Simulation summary

Formula  Symmetry  Case  Functional  Remark  Result  experimental value
ordered Hf0.6Ti0.4Se1.4Te0.6  P3m1, #156  -  SCAN+rVV10  -  mean density of states in a window of roughly ±0.4 eV centred on EF 0.306 states/eV per atom  -
VHfSe2Te2  P3m1, #156  -  r²SCAN+D3(BJ)  -  mean density of states in a window of roughly ±0.4 eV centred on EF 0.449 states/eV per atom; degree of spin polarisation around EF 60.11 %; largest local magnetic moment (spin contribution) 1.611 μB  -
Sc2Pr2CaO7  I4/mmm, #139  -  PBEsol  -  mean density of states in a window of roughly ±0.4 eV centred on EF 0.938 states/eV per atom; degree of spin polarisation around EF 99.92 %; largest local magnetic moment (spin contribution) 1.886 μB  -
Os2Ba2O7  Fd-3m, #227  -  PBEsol  -  mean density of states in a window of roughly ±0.4 eV centred on EF 0.706 states/eV per atom  -
Pt3PdZr4Ge4  Pm, #6  -  SCAN  doubtful: the average over energy may be far from the value at the Fermi level itself, and can even change the other way  mean density of states in a window of roughly ±0.4 eV centred on EF 0.247 states/eV per atom  -
Hf12Te3S  P1  +1.2% biaxial strain in the (001) plane  r²SCAN  -  mean density of states in a window of roughly ±0.4 eV centred on EF 0.611 states/eV per atom; strain energy per atom 4.291 meV atom⁻¹; direction-averaged in-plane stress σip (positive for tension) 2.679 GPa  -
V2ZnO4  I41/amd, #141  ε_biax = +3% in the (100) plane  PBEsol  -  mean density of states in a window of roughly ±0.4 eV centred on EF 0.654 states/eV per atom; largest local magnetic moment (spin contribution) 1.607 μB; strain energy per atom 17.01 meV atom⁻¹; direction-averaged in-plane stress σip (positive for tension) 8.919 GPa  unstrained V2ZnO4 (I41/amd): ordered moment = 0.65 μB (for V, 1.8 K, neutron powder diffraction)
Mn6Mo2CrSi3  C2/m, #12  -  HISS  -  mean density of states in a window of roughly ±0.4 eV centred on EF 0.108 states/eV per atom  -
UVC2  Pnma  +1.5% uniaxial strain along [001]  HSE06  -  mean density of states in a window of roughly ±0.4 eV centred on EF 0.554 states/eV per atom  -
NiCoCaSi2  Imma, #74  -  PBEsol  -  mean density of states in a window of roughly ±0.4 eV centred on EF 0.606 states/eV per atom; E − E(I-4m2 ordering) -9.952 meV atom⁻¹  -
Al4Co5Ti3  Pmm2, #25  -  LDA  -  mean density of states in a window of roughly ±0.4 eV centred on EF 0.762 states/eV per atom; degree of spin polarisation around EF -5.16 %; largest local magnetic moment (spin contribution) 0.332 μB  -
Ni3Nb  P21/m, #11  -  OFR2  -  mean density of states in a window of roughly ±0.4 eV centred on EF 0.587 states/eV per atom  -